Calculated properties

With WC, we obtain for the (110) zinc blende GaP surface [F-43m, No. 216] (t_film = 9.6 Å) a calculated band gap of 0.90 eV. As measured, bulk GaP (F-43m) has a band gap of 2.26 eV (300 K).